Calculated properties

PET-OMAD-S (machine-learned potential) gives MgHg3Te4 [P-43m] a mixing enthalpy with respect to F-43m HgTe and F-43m MgTe of 10.61 meV atom⁻¹.
DFT (PBEsol) gives BiNa2O6Ta [R3] ((0001) in-plane biaxial strain of +0.8%) a lowest zone-centre optic mode frequency (negative when imaginary) of 33.38 cm⁻¹, a relative permittivity εr (electronic contribution, averaged over directions) of 6.073, a polarization-averaged long-wavelength refractive index of 2.464 and a double refraction (ne − no) of 0.031.
PET-OMat-S (machine-learned potential) predicts that Al3PSb2 [Imm2] ((001) in-plane biaxial strain of +1.5%) has a volume per atom of 27.1 Å³/atom.
PBEsol on HSE06 bands with spin–orbit coupling gives rock-salt MgSe ((110) in-plane biaxial strain of +3%) an isotropically averaged electron mobility μe at 300 K of 116.3 cm²/(V s), a mean electron mobility in the plane of strain at 300 K of 117.4 cm²/(V s), an out-of-plane electron mobility at 300 K under in-plane strain of 114.1 cm²/(V s), a direction-averaged hole drift mobility at 300 K of 33.27 cm²/(V s), an average hole mobility in the strained plane at 300 K of 17.57 cm²/(V s) and a 300 K hole mobility in the direction normal to the strained plane of 64.66 cm²/(V s).
r2SCAN meta-GGA gives Br2Cl4K2Mn [I4/mmm] a volume per atom of 27.1 Å³/atom.
r2SCAN meta-GGA gives AlF6Rh [R-3] (remark: without LO-TO splitting) a highest-frequency Γ mode without LO–TO splitting of 658 cm⁻¹.
r2SCAN+D3(BJ) gives BeCu2GeSe2Te2 [C2] a volume per atom of 22.5 Å³/atom.
r2SCAN+D3(BJ) gives ordered In0.75Ga0.25Se0.5S0.5 [R3m] (at 3 gigapascals) a volume per atom of 24.6 Å³/atom.
HSE06 hybrid DFT gives Ag3AuLa2Si4 [C222] a lowest zone-centre optic mode frequency (negative when imaginary) of 73.49 cm⁻¹.
DFT (PBEsol) predicts that As2Cd2Ra [P-3m1] has a formation energy of -0.57 eV atom⁻¹.
PET-OMAD-S+D3(BJ) (machine-learned potential) gives LiPbRhTi [F-43m] a compression modulus of 141 GPa.
HSE12 gives Ga2BP3 [I-4m2] (on the lattice of Al2BP3) a calculated direct band gap of 1.789 eV.
HSE06 hybrid DFT gives Ga2Mg [Fd-3m] (remark: doubtful: it includes the strain energy of another functional's geometry) a formation energy of -0.03 eV atom⁻¹. In the lab, Ga2Mg (phase not stated) shows a formation enthalpy of -27.72 kJ/mol (derived from measured fusion and liquid mixing enthalpies, fusion and mixing calorimetry).
r2SCAN-L predicts that anatase HfO2 [I41/amd] has a volume per atom of 13.9 Å³/atom. As measured, HfO2 (P21/c) has a volume of 11.53 Å³/atom (diffraction).
r2SCAN meta-GGA predicts that GaOSc3 [Pm-3m] has an electron-phonon resistivity at 300 K of 32.1 micro-ohm cm.
r2SCAN meta-GGA predicts that δ′-NNb (+1.6% [0001] uniaxial strain) has a ρλ perpendicular to the c-axis of 32.23 10⁻¹⁶ Ω m², a ρλ figure of merit for c-axis transport of 22.88 10⁻¹⁶ Ω m², a strain energy of 5.071 meV atom⁻¹ and a longitudinal stress in uniaxial tension (+) or compression (−) of 9.648 GPa.
DFT (PBEsol) predicts that BaSeO3 [P21/m] has a volume per atom of 17.0 Å³/atom.
MACE-MPA-0 (machine-learned potential) gives BiMg2Na3O6 [C2/m] a lowest zone-centre optic mode frequency (negative when imaginary) of 134.9 cm⁻¹.
OFR2 gives Mg2Rh3Sc2 [R-3m] a calculated band gap Eg of 0.00 eV.
r2SCAN meta-GGA predicts that Al2GaP2Sb [I-4m2] ((001) in-plane biaxial strain of +3%) has a strain energy of 14.64 meV atom⁻¹ and a mean in-plane stress σ∥ (positive = tensile) of 3.276 GPa.
DFT (PBEsol) predicts that AsB4PSb2 [Pmm2] has a shear sound speed (polycrystalline) of 4.435 km/s and a Debye temperature ΘD from the average sound velocity of 588.6 K.
DFT (PBEsol) predicts that AsBiCaMgSr [Cmc21] has a calculated direct band gap of 0.773 eV.
PET-OMat-S (machine-learned potential) gives Ga4AlBN2As4 [Cm] a compression modulus of 85 GPa.
HSE06 hybrid DFT predicts that BiCuSr [P63/mmc] has a calculated direct band gap of 0.200 eV.